1. LuSn2, (001) film, about 8 Å thick: vdW-DF-C09 calculated VBM–CBM gap 0.0 eV
2. HgSSn in P21/m, (010)-oriented surface, 11.9 Å film: HSE06 calculated VBM–CBM gap 0.2 eV
3. Ag2Ba2Cu2SSe3 in Cm: HSE06 calculated VBM–CBM gap 2.0 eV
4. germanium oxide (GeO2) in C2/m, (001)-oriented surface, 15.1 Å film: HSE06 calculated VBM–CBM gap 4.5 eV [expt.: bulk GeO2 (rutile, P42/mnm): band gap 4.68 eV (10 K, optical absorption)]
5. Ag3Ga3Mg in R-3m, (10-11)-oriented surface, 12.6 Å film: HSE06 calculated VBM–CBM gap 0.0 eV
6. Co3FeMnPd3 in C2/m: HSE06 calculated VBM–CBM gap 0.0 eV
7. γ-indium(II) selenide, sheet, 1 layer: r²SCAN+D4 calculated VBM–CBM gap 2.0 eV [expt.: InSe (gamma, layered, R3m): optical gap 1.69 eV (few layers, 3 layers, 300 K, photoluminescence)]
8. AlGeNi2Si2 in P21: HSE06 calculated VBM–CBM gap 0.0 eV
9. La4PdZn in P4/mcc, (101) surface, 9.3 Å film: vdW-DF2 calculated VBM–CBM gap 0.0 eV
10. Si2Ta2W in P4/mbm: PBEsol calculated VBM–CBM gap 0.0 eV
11. In3Ga3SSe5 in Cm, sheet, 2 layers: HISS calculated VBM–CBM gap 2.5 eV
12. HfZr3CN3 in P4mm, (110) surface, 9.1 Å film: HISS calculated VBM–CBM gap 0.0 eV
13. Mg2HgZn2Se5 in R3m, (11-20) surface, 6.2 Å film: HSE06 calculated VBM–CBM gap 2.6 eV
14. O2ScY in R-3m, (11-20)-oriented surface, 10.6 Å film: PBEsol calculated VBM–CBM gap 0.0 eV
15. Fr8HfZrTe8 in Amm2: PBE0 calculated VBM–CBM gap 3.5 eV
16. As3Ca2Pd6 in P-62m, (10-10)-oriented surface, 18.9 Å film: PBEsol calculated VBM–CBM gap 0.0 eV
17. AsSbTe3 in Pnma, sheet, 3 layers: HSE06+D3 calculated VBM–CBM gap 0.9 eV
18. chalcopyrite silver aluminum disulfide: PBEsol calculated VBM–CBM gap 1.8 eV [expt.: band gap 3.13 eV (chalcopyrite)]
19. Al2LaPt3 in Cmcm, (110)-oriented surface, 6.3 Å film: HSE06 calculated VBM–CBM gap 0.0 eV
20. AgCuHf2 in P4mm, (110)-oriented surface, 14.1 Å film: HSE06 calculated VBM–CBM gap 0.0 eV
21. AgAl2Au2Sr in P-3m1: PBEsol calculated VBM–CBM gap 0.0 eV
22. NaCaP in F-43m, (110) surface, 14.2 Å film: sX-LDA calculated VBM–CBM gap 1.4 eV
23. Au2BiSr2, (110) film, about 14 Å thick (on the ordered crystal's own axes), with Ca for the outermost Sr: HISS calculated VBM–CBM gap 0.0 eV
24. NiPt3Si3Ti in Cmm2: HSE03 calculated VBM–CBM gap 0.0 eV